Experimentally, VFe (Pm-3m) has a volume of 12.32 Å³/atom (diffraction). At the PET-OMat-S (machine-learned potential) level, B2 VFe shows a volume of 11.9 Å³ per atom.
At the MACE-MPA-0+D3(BJ) (machine-learned potential) level, a neutral missing titanium atom in B2 TiZn (Ti-rich limit, 32-atom supercell) shows a defect formation energy of 2.09 eV.
According to rev-vdW-DF2, PtNiS<sub>2</sub> [R3m] has a density of states within about 0.4 eV of the Fermi level of 0.564 states/eV per atom.
At the r²SCAN level, the (11$\bar{2}$0) face of MoNb$_2$CN$_2$ [P$\bar{6}$m2] (5.9 Å film) shows a density of states within about 0.2 eV of the Fermi level of 0.608 states/eV per atom.